r2SCAN meta-GGA run on Ag2BaGeS4 (space group I-42m) finished: density = 4.85 g/cm3, energy relative to the most stable decomposition products = -33 meV/atom, cohesive energy (E_coh) = 3.87 eV/atom; vs measured: density 4.93 g/cm³ (tetragonal, calculated from X-ray cell)
r2SCAN+rVV10 run on BaGdCuSe3 (space group Cmcm) finished: cell volume per atom = 25.8 Å³ per atom; vs measured: volume 25.84 Å³/atom (153 K, diffraction)
r2SCAN+rVV10 run on Cs2AuICl6 (space group C2/m) finished: net magnetic moment μ = 0.00 Bohr magnetons per atom
r2SCAN meta-GGA run on RuTeSe (space group Pmn21) finished: ΔHf = -0.44 eV/atom